Calculated properties

Calculations on AlMnSi [I4mm] with DFT-LDA yield a formation energy per atom of -0.45 eV per atom. With DFT (PBEsol), we obtain for AuCaAs [P63mc] a bulk modulus B of 64 GPa. In the lab, IrTi3 (Pm-3n) shows a volume of 15.71 Å³/atom (diffraction). With r2SCAN+SOC, we obtain for A15 IrTi3 [Pm-3n] a volume of 15.6 Å³/atom. Calculations on ZnNiTe [F-43m] with r2SCAN meta-GGA yield a N(E) within ~0.2 eV of EF of 0.257 states/eV per atom, an average Fermi velocity of 5.122 10⁵ m/s, an unscreened plasma energy averaged over polarisation directions of 3.203 eV and a ⟨ρλ⟩ (orientational average) of 24.91 10⁻¹⁶ Ω m². With r2SCAN meta-GGA, we obtain for Tl2CaI4 [C2/m] (under 3 GPa pressure) a lowest zone-center optical phonon frequency (negative if imaginary) of 23.00 cm⁻¹, an average high-frequency dielectric constant of 5.352 and a n∞ (orientational average) of 2.313. Measurements on unstrained SiC (3C, F-43m) find a smallest direct gap of 6.0 eV (298 K). Calculations on 2H-SiC [P63mc] (+1.5% biaxial strain in the (11-20) plane) with DD-r2SCANH yield a computed lowest direct bandgap of 5.361 eV. Calculations on IrCsTe2 [R-3m] with r2SCAN meta-GGA yield a volume of 31.0 Å³/atom. Calculations on TaNiAl [P-6m2] with DFT (PBEsol) yield a ΘD (elastic) of 391.3 K. With r2SCAN meta-GGA, we obtain for Ga5InSr4Si2 [Imm2] a D_calc of 4.679 g/cm³, a mean nearest-neighbour (NN) spacing of 2.754 Å, an a-axis length of 4.305 Å, a lattice constant b of 19.15 Å, a c-axis length of 7.490 Å and an average distance from the Sr site to its 12 nearest neighbors of 3.457 Å. Calculations on AlScY2S6 [R3] with r2SCAN meta-GGA yield a volume of 21.8 Å³/atom. Measurements on HgAg2I4 (I-4) find a volume of 36.01 Å³/atom (diffraction). With BEEF-vdW, we obtain for HgAg2I4 [I-42m] a volume of 41.9 Å³/atom. Calculations on SrAgSCl [P4/nmm] with r2SCAN meta-GGA yield a static relative permittivity of 30.5. Calculations on Ti4CrC4 [I4/m] with HSE06 hybrid DFT yield a formation energy per atom of -0.82 eV per atom. Calculations on Al4P2AsSb [P-4m2] with r2SCAN meta-GGA (remark: doubtful) yield a mh* (harmonic average over directions) of 0.370 m₀. With Tersoff (force field), we obtain for Si7C [Pmm2] (uniaxial strain ∥ [010]: +1.2%) a volume of 17.1 Å³/atom. With DFT-LDA, we obtain for AuH4WNS4 [I-4] a volume of 15.1 Å³/atom.